Computed values

Cu1 Nb3 O8 [P21/c], on the r2SCAN structure
functional: CAM-B3LYP
theoretical Eg (direct): 4.72 eV
measured: smallest direct gap = 1.45 eV (powder, optical absorption edge)

Cu3 K1 S2 [C2/m]
functional: r²SCAN
theoretical E_gap: 0.77 eV
measured: band gap = 1.46 eV (powder, UV-vis absorption)

C2 Ni1 Y1 [Amm2]
functional: B3LYP
E_form: -0.41 eV per atom

rutile magnesium fluoride
functional: GGA-PBE
frequency of the highest optical mode at Γ with LO–TO splitting: 589 cm⁻¹

Ge1 S3 Sn1 [P21/c]
functional: MS2
length of lattice vector a: 7.523 Å
lattice constant b: 10.441 Å
lattice parameter c: 6.827 Å
unit cell parameter beta: 105.38 deg
measured: b = 10.22, c = 6.873 Å (on the paper's own axes)

Ni12 P7 Yb2 [P-6]
functional: r2SCAN+D4
speed of sound for longitudinal waves: 5.78 km/s
transverse sound speed cT: 2.93 km/s
Debye temperature: 427 K

Cu1 Rb2 S4 V1 [Fddd]
functional: revPBE
E_form: -1.02 eV per atom

BaCuB2O5 [C2], on the r2SCAN+D4 structure
functional: HSE
remark: on the structure from r²SCAN+D4, of the electrons alone, at long wavelengths
optical refractive index: 1.72
optical anisotropy Δn: 0.179

Cd1 Eu1 Ge1 S4 [Ama2]
functional: RPBE
Eu spin moment: 6.84 μB

Au1 Ga2 [Fm-3m]
functional: HSE06+D3
polycrystalline shear modulus G: 25.2 GPa
effective isotropic Young modulus Y: 70.0 GPa
effective isotropic Poisson ratio: 0.389
elastic stiffness coefficient c11: 123 GPa
elastic stiffness coefficient c12: 95.7 GPa
elastic stiffness coefficient c13: 95.7 GPa

δ-molybdenum mononitride [P63mc]
functional: vdW-DF-cx
net magnetic moment μ: 0.00 μB per atom

lanthanum hexaboride (LaB6) [Pm-3m]
functional: r2SCAN, at 300 K with vibrations
average volume per atom: 10.4 A^3/atom
measured: volume = 10.26 Å³/atom (diffraction)

LiV3O8 [P21/m]
functional: BLYP
remark: the highest polar mode's
Γ-point TO mode frequency: 994 cm⁻¹

titanite-type CaSi2O5 [C2/c]
functional: HSEsol
compression modulus: 186 GPa
measured: bulk modulus = 178.2 GPa (single crystal, single-crystal X-ray diffraction to 5.9 GPa)

A-type praseodymium(III) oxide [P-3m1]
functional: vdW-DF3-opt2
length of lattice vector a: 3.883 Å
lattice parameter c: 6.045 Å
measured: a = 3.857, c = 6.012 Å (hexagonal)

α-molybdenum disilicide
functional: BEEF-vdW
elastic stiffness coefficient c33: 501 GPa
elastic stiffness coefficient c44: 197 GPa
elastic stiffness coefficient c66: 194 GPa
measured: C33 = 514.5 GPa, C44 = 204.2 GPa, C66 = 193.6 GPa

In3 Yb1 [Pm-3m]
functional: rev-vdW-DF2
average volume per atom: 24.6 A^3/atom
measured: volume = 24.60 Å³/atom (diffraction)

Cu2 Ni1 Sn1 [Fm-3m]
functional: revPBE+D3
length of lattice vector a: 5.943 Å
measured: a = 5.958 Å (Cu2MnAl type)

bixbyite indium oxide
functional: PBE+D3
compression modulus: 151 GPa
measured: bulk modulus = 178.9 GPa (cubic)

celestite (strontium sulfate)
functional: MACE-MPA-0 (a learned potential that was trained on PBE), at its own relaxed structure and not DFT's
E_form: -2.16 eV per atom
measured: formation enthalpy = -1453.1 kJ/mol (298 K)

C15 HfV2 [Fd-3m]
functional: GGA-PBEsol
speed of sound for longitudinal waves: 4.02 km/s
transverse sound speed cT: 0.572 km/s
Debye temperature: 77.1 K
measured: Debye temperature = 187 K (Laves phase, calorimetric)

rock-salt NaCl [Fm-3m]
functional: r²SCAN
Γ-point TO mode frequency: 174 cm⁻¹
measured: zone-centre TO phonon = 162 cm⁻¹ (NaCl type)

CaC2-type barium peroxide
functional: HSEsol
E_form: -2.01 eV per atom
measured: formation enthalpy = -152.4 kcal/mol, or -2.203 eV/atom (291 K)

inyoite (CaB3O3(OH)5·4H2O)
functional: HSEsol
theoretical Eg (direct): 6.92 eV

green phase BaDy2CuO5
functional: PBE+D3
optical dielectric constant: 6.55

monoclinic nickel diphosphide
functional: r2SCAN-L
E_form: -0.38 eV per atom
measured: formation enthalpy = -40 kcal/mol (298 K)

EuIr2Si2 [I4/mmm]
functional: vdW-DF3-opt2
E_form: -0.98 eV per atom

chalcopyrite copper gallium telluride [I-42d]
functional: BEEF-vdW
E_form: -0.28 eV per atom
measured: formation enthalpy = -168.2 kJ/mol

B20 manganese monosilicide [P213]
functional: HSE
remark: in its own antiferromagnetic order
net magnetic moment μ: 0.00 μB per atom
measured: saturation moment per atom = 0.2 μB (cubic B20, single crystal, SQUID magnetometry)

Ba4Ru3O10 [Cmce]
functional: GGA-PBEsol
remark: in its own antiferromagnetic order
net magnetic moment μ: 0.00 μB per atom

L21 Pd2MnSn
functional: vdW-DF3-opt2
length of lattice vector a: 6.367 Å
measured: a = 6.38 Å (L21, 298 K)

iridarsenite (iridium diarsenide)
functional: r2SCAN+D4
average volume per atom: 17.5 A^3/atom
measured: volume = 17.34 Å³/atom (diffraction)